Calculated properties

Within GW (G₀W₀@LDA), ClCs (space group Pm$\bar{3}$m, No. 221) is found to have a calculated smallest direct gap of 7.787 eV. When it is measured, the band gap is 8.3 eV (ClCs type, mostly low-temperature values). Ga$_{2}$In$_{6}$S$_{3}$Se$_{5}$ (space group P3m1, No. 156) (-1.5% [1$\bar{1}$00] uniaxial strain) was studied in HSE06@PBE, where its calculated smallest direct gap equals 1.199 eV. S$_{4}$SnZr (space group P$\bar{3}$m1, No. 164) was studied in r2SCAN meta-GGA, where its calculated smallest direct gap equals 1.845 eV. Ba$_{2}$O$_{6}$SnZr (space group P4/mmm, No. 123) (+1% equibiaxial strain in (001), other strain components zero) was studied in HSE06@PBE, where its calculated smallest direct gap equals 4.101 eV. Experiment gives unstrained BaZr0.5Sn0.5O3 (alloy, Pm-3m) a band gap of 4.2 eV (UV-vis diffuse reflectance at room temperature). Al$_{2}$S$_{3}$ (space group R$\bar{3}$, No. 148) was studied in B3LYP, where its calculated smallest direct gap equals 3.843 eV. Measurements on Al2S3 (P61) find a band gap of 4.1 eV. Ga$_{5}$P$_{4}$Sb (space group Imm2, No. 44) was studied in r2SCAN meta-GGA, where its calculated smallest direct gap equals 0.952 eV. Within PBE0, rock-salt CaS (space group Fm-3m) (+1.5% biaxial strain in the (001) plane, other dimensions held) is found to have a calculated smallest direct gap of 5.077 eV. When unstrained CaS (NaCl structure, Fm-3m) is measured, the smallest direct gap is 5.34 eV (2 K, at X). HfO$_{4}$Zr (space group P2$_{1}$/c, No. 14) was studied in HSE06 hybrid DFT, where its calculated smallest direct gap equals 5.414 eV. GeS$_{2}$Sn$_{4}$Te$_{3}$ (space group I4mm, No. 107) (pressure: 1 GPa) was studied in HSE06 hybrid DFT, where its calculated smallest direct gap equals 0.306 eV. Within HSE06@PBE, Ga$_{2}$S$_{2}$Te (space group I4$_{1}$md, No. 109) ((001) in-plane biaxial strain of +3.6%) is found to have a calculated smallest direct gap of 3.000 eV. AlN$_{5}$Sc$_{2}$Y$_{2}$ (space group Cm, No. 8) (uniaxial ε_[100] = -3.6%, ε$_{⊥}$ = 0) was studied in GGA-PBEsol, where its calculated smallest direct gap equals 0.816 eV. A sheet of SnO2 (-1% uniaxial strain in its plane, at right angles to a shortest lattice vector) was studied in vdW-DF2, where its calculated smallest direct gap equals 2.277 eV. rutile O$_{2}$Ti (space group P4$_{2}$/mnm, No. 136) (+1.5% equibiaxial strain in (001), other strain components zero) was studied in GW (G₀W₀@PBE), where its calculated smallest direct gap equals 3.280 eV. In the lab, unstrained O2Ti (rutile, P42/mnm) shows a smallest direct gap of 3.2 eV. GeMg$_{2}$O$_{6}$Si (space group Cm, No. 8) was studied in HSE03, where its calculated smallest direct gap equals 5.357 eV. montroydite (HgO) was studied in PBE+D4, where its calculated smallest direct gap equals 1.389 eV. edgarbaileyite (Hg$_{6}$O$_{7}$Si$_{2}$) (+2% equibiaxial strain in (010), other strain components zero) was studied in GGA-PBEsol, where its calculated smallest direct gap equals 1.363 eV. Within mBJ, In6P4SbAs (space group Cm) is found to have a calculated smallest direct gap of 0.927 eV. Li2ZrTeO6 (space group R3) was studied in GW (G₀W₀@PBE), where its calculated smallest direct gap equals 5.645 eV. Within GW (G₀W₀@PBE), NaLiH2 (space group P4/mmm) (-2% biaxial strain in the (001) plane) is found to have a calculated smallest direct gap of 6.100 eV. rock-salt ZnO (space group Fm-3m) was studied in GW (G₀W₀@PBE), where its calculated smallest direct gap equals 3.397 eV. When ZnO (wurtzite, P63mc) is measured, the band gap is 3.37 eV. BaHfO$_{6}$SrTi (space group F$\bar{4}$3m, No. 216) was studied in RPBE, where its calculated smallest direct gap equals 2.452 eV. In2Ga3AsN4 (space group P1) (+0.8% uniaxial strain along [001]) was studied in HSE06@PBE, where its calculated smallest direct gap equals 1.120 eV. CsCuCl3 (space group C2221) (-0.5% biaxial strain in the (001) plane) was studied in HSE06 hybrid DFT, where its calculated smallest direct gap equals 0.793 eV. In experiments on CsCuCl3 (hexagonal, P6122), the optical gap is 2.2 eV (film, 298 K, direct, UV-Vis Tauc plot). rocksalt OSr (space group Fm$\bar{3}$m, No. 225) was studied in B3LYP, where its calculated smallest direct gap equals 5.329 eV. As measured, it has a smallest direct gap of 5.79 eV (NaCl structure, 2 K, at X).